Ca3Sc7Ge4Si4 in P1
functional: DFT (PBE)
calculated electronic band gap: 0.00 eV

strontium metasilicate in Cm, #8
functional: evGW0
calculated electronic band gap: 7.82 eV

Bi4Zn3MgBa2 in C222, #21
functional: HSE06 with spin-orbit coupling
calculated electronic band gap: 0.00 eV

full-Heusler TlNa2Sb
functional: DFT (r2SCAN)
calculated electronic band gap: 0.76 eV

BeFrHBr2 in P2_12_12_1, #19
functional: HSE06+D3
calculated electronic band gap: 5.87 eV

RuTiAgBaO6 in F-43m, #216
functional: hybrid DFT (HSE06)
calculated electronic band gap: 0.92 eV

chromium dioxide in I4_1/amd, #141
functional: r²SCAN+U
calculated electronic band gap: 0.00 eV

ThRaBr6 in P-1, #2
functional: hybrid DFT (HSE06)
calculated electronic band gap: 4.50 eV

BeSiO3 in Aem2, #39
functional: DD-r²SCANH
calculated electronic band gap: 10.05 eV

LiScS2 in R-3m
functional: r²SCANh
calculated electronic band gap: 2.50 eV

ReTiLiO6 in P312, #149
functional: hybrid DFT (HSE06)
calculated electronic band gap: 3.42 eV

CaTaBO5 in C2/c
functional: DFT (r2SCAN)
calculated electronic band gap: 3.82 eV

Mg7Dy in Pmmn, #59
functional: DFT (PBE)
remark: 4f levels left out
calculated electronic band gap: 0.00 eV

(H3O)Cl3·H2O in Pc, #7
functional: DFT (r2SCAN)
calculated electronic band gap: 3.48 eV

Y3O3ICl2 in C2/m
functional: hybrid DFT (HSE06)
calculated electronic band gap: 4.59 eV

PtZnTe2 in P4_2/mmc, #131
functional: hybrid DFT (HSE06)
calculated electronic band gap: 0.72 eV

B2SO6 in P4_32_12, #96
functional: PBE0
calculated electronic band gap: 9.32 eV

lithium cobalt oxide in Pna2_1, #33
functional: hybrid DFT (HSE06)
calculated electronic band gap: 2.93 eV

Mn2CrWO6 in P1
functional: r²SCAN+U
calculated electronic band gap: 1.73 eV

cubic perovskite cesium magnesium fluoride
functional: an optimally tuned hybrid with spin-orbit coupling
calculated electronic band gap: 11.57 eV

lithium calcium silicate in I-42m, #121
functional: an optimally tuned hybrid
calculated electronic band gap: 8.92 eV

thenardite-type cadmium orthosilicate
functional: r²SCAN+rVV10
calculated electronic band gap: 2.17 eV

MoTaCN in P3m1, #156
functional: DFT (PBE)
calculated electronic band gap: 0.00 eV

TaNaS2 in P-6m2, #187
functional: hybrid DFT (HSE06)
calculated electronic band gap: 0.91 eV

Ga2InNi2 in P-3m1, #164
functional: DFT (r2SCAN)
calculated electronic band gap: 0.00 eV

Cd2LaCsTe4 in P3m1, #156
functional: hybrid DFT (HSE06)
calculated electronic band gap: 1.94 eV

Ba3P2Se8 in P-3m1, #164
functional: G0W0 with spin-orbit coupling
calculated electronic band gap: 2.09 eV

Li2ZnGe in F-43m
functional: DFT (r2SCAN)
calculated electronic band gap: 0.29 eV

Ag2BaGeS4 in I-42m, #121
functional: r²SCAN+rVV10
calculated electronic band gap: 0.99 eV
observed: band gap 2.02 eV (powder, UV-Vis-NIR diffuse reflectance)

NbXeBr5 in P-1, #2
functional: hybrid DFT (HSE06)
calculated electronic band gap: 2.53 eV

trisodium heptaphosphide in R3c, #161
functional: hybrid DFT (HSE06)
calculated electronic band gap: 2.45 eV

Sr3CdTa8O24 in Pm
functional: hybrid DFT (HSE06)
calculated electronic band gap: 4.87 eV